Calculated properties

LuMnGa (space group P-62m) by DFT-r2SCAN → max. atomic moment 3.90 μB, saturation magnetisation μ_0M_s 0.00 T, absolute value of the spin polarization at E$_{F}$ 0.0 %, energetic preference for ferromagnetism over the lowest-lying alternative ordering -163 meV per magnetic atom
In2TeS2 (space group Cmc21) by r2SCAN+rVV10 → mean atomic volume 29.4 Å³ per atom
orthorhombic U$_{3}$Ir$_{4}$Ge$_{4}$ (space group Immm), temperature: 1200 by PET-OMat, by heating in classical dynamics → temperature of the first symmetry change of the time-averaged structure in molecular dynamics with a universal interatomic potential 862 K
triclinic V$_{8}$O$_{9}$ (space group P$\bar{1}$) by r2SCAN+U → heat of formation -2.24 eV per atom
orthorhombic CsPd$_{2}$P$_{2}$ (space group Cmcm), non-spin-polarized by r2SCAN+rVV10 → mean atomic volume 24.3 Å³ per atom
Be3(AsO4)2·2H2O (space group C2/c) by r2SCAN+rVV10 → calculated energy gap 5.17 eV
orthorhombic K$_{2}$P$_{3}$ (space group Fmmm) by DFT-r2SCAN → ρ$_{calc}$ 1.98 g/cm^3, E$_{compound}$ − E$_{competing}$ phases -36 meV atom⁻¹, cohesive energy (E$_{coh}$) 2.94 eV per atom
FeSbF8 (space group C2/m) by DFT-r2SCAN → ρ$_{calc}$ 4.06 g/cm^3, E$_{compound}$ − E$_{competing}$ phases 78 meV atom⁻¹, cohesive energy (E$_{coh}$) 3.83 eV per atom
monoclinic FeAl$_{3}$O$_{6}$ (space group Cm) by r2SCAN+U → mean atomic volume 9.9 Å³ per atom
orthorhombic Cs$_{2}$S$_{3}$ (space group Cmc2$_{1}$) by r2SCAN+rVV10 → ρ$_{calc}$ 3.60 g/cm^3, E$_{compound}$ − E$_{competing}$ phases -43 meV atom⁻¹, cohesive energy (E$_{coh}$) 3.18 eV per atom [experimental value: density = 3.47 g/cm³]
B2 ScRu (space group Pm-3m) by DFT-r2SCAN → heat of formation -0.56 eV per atom [experimental value: formation enthalpy = -89 kJ/mol (powder, direct synthesis calorimetry)]
tetragonal KMgAlSb$_{2}$ (space group I$\bar{4}$m2) by HSEsol → net magnetic moment μ 0.00 Bohr magnetons per atom